## zinc blende cadmium(II) sulfide, +3.6% strain along the [111] axis, no transverse cell relaxation
DFT-PBEsol results
calculated band gap: 0.87 eV
expt.: unstrained CdS (sphalerite, F-43m): band gap = 2.42 eV (298 K)

## rock salt cadmium(II) oxide
DFT-PBEsol results
compression modulus: 146 GPa
expt.: bulk modulus = 150 GPa (powder, high-pressure X-ray diffraction)

## magnesium metagermanate ilmenite, under 4 GPa pressure
BLYP results
average electron effective mass: 0.35 m0

## alpha-zirconium
DFT-PBEsol results
density: 6.738 g cm⁻³
avg. NN distance r_NN: 3.152 Å
a-axis lattice constant: 3.185 Å
c-axis length: 5.119 Å
mean bond length between the Zr site and its 12 nearest neighbours: 3.168 Å
expt.: density = 6.52 g/cm³ (α, hcp, 293 K), a = 3.231, c = 5.148 Å

## Au3Cu (No. 221)
DFT-PBE results
average v_F: 9.018 10⁵ m/s

## MgZnSe2 (No. 156)
PET-OMat-S (machine-learned potential) results
elastic stiffness c44: 16.59 GPa
Hill-averaged Poisson ratio: 0.323
longitudinal acoustic velocity (polycrystalline average): 4.296 km s⁻¹
isotropic aggregate V_S: 2.196 km s⁻¹
elastic Debye temperature θ_D: 249.5 K

## AgNCO (No. 160), cell parameters taken from NaNCO
HSE06@PBE results
calculated E_g^dir: 3.309 eV

## Y4Cd3Hg (No. 229)
DFT-PBEsol results
longitudinal acoustic velocity (polycrystalline average): 3.741 km s⁻¹
isotropic aggregate V_S: 1.945 km s⁻¹
elastic Debye temperature θ_D: 221.9 K

## AlB2-type TaB2 (P6/mmm)
DFT-PBEsol results
compression modulus: 320 GPa
expt.: bulk modulus = 336.3 GPa (AlB2-type hexagonal, powder, equation of state from high-pressure X-ray diffraction)

## tetragonal BaO2 (I4/mmm)
PET-OMAD-S (machine-learned potential) results
Hill shear modulus: 39.10 GPa
Hill-averaged Young's modulus: 100.2 GPa
elastic stiffness c11: 137.5 GPa
elastic stiffness c12: 64.81 GPa
elastic stiffness c13: 35.81 GPa
elastic stiffness c33: 141.5 GPa

## AlScIn2N4 (No. 160)
PET-OMat-S+D3(BJ) (machine-learned potential) results
lowest q = 0 optical phonon frequency ν_opt (minus sign if imaginary): 101.6 cm^-1
isotropic average of the lattice thermal conductivity tensor at 300 K: 6.717 W m-1 K-1
κ_lat ⊥ c at 300 K: 7.151 W m-1 K-1
isotropic average of the lattice thermal conductivity tensor at 300 K in the absence of isotopic disorder: 6.721 W m-1 K-1

## NaTl-type lithium aluminide, under 5 GPa pressure
DFT (r2SCAN) results
bulk resistivity at room temperature: 35.0 uOhm cm
expt.: LiAl (Fd-3m) at ambient pressure: resistivity = 27 μΩ cm (295 K)